Computed values

Compound  Space group  Case  Method  Result  lab value
palladium  Fm-3m, #225  -  DFT (LDA)  elastic constant C44 84.63 GPa; Poisson's ratio (Hill average) 0.388; longitudinal speed of sound in a polycrystal 4.932 km/s; transverse speed of sound in a polycrystal 2.107 km/s; elastic Debye temperature 293.1 K  C44 = 71.7 GPa (single crystal), Poisson's ratio = 0.39 (polycrystal, 295 K), longitudinal speed of sound = 4540 m/s, or 4.54 km/s (fcc, 293 K), transverse speed of sound = 1900 m/s (fcc), Debye temperature = 275 K
A15 Nb<sub>3</sub>In  -  -  MS2  density of states within about 0.4 eV of the Fermi level 1.282 states/eV per atom  -
boron monoarsenide  F-43m, #216  constrained to the BP lattice  GW (G0W0@LDA)  calculated band gap 1.73 eV  unstrained BAs (F-43m): band gap = 1.8 eV (approximate value)
RbLaO<sub>2</sub>  R-3m, #166  at 5 GPa  DFT-PBEsol  volume 18.1 Å³ per atom  RbLaO2 (R-3m) at ambient pressure: volume = 19.82 Å³/atom (diffraction)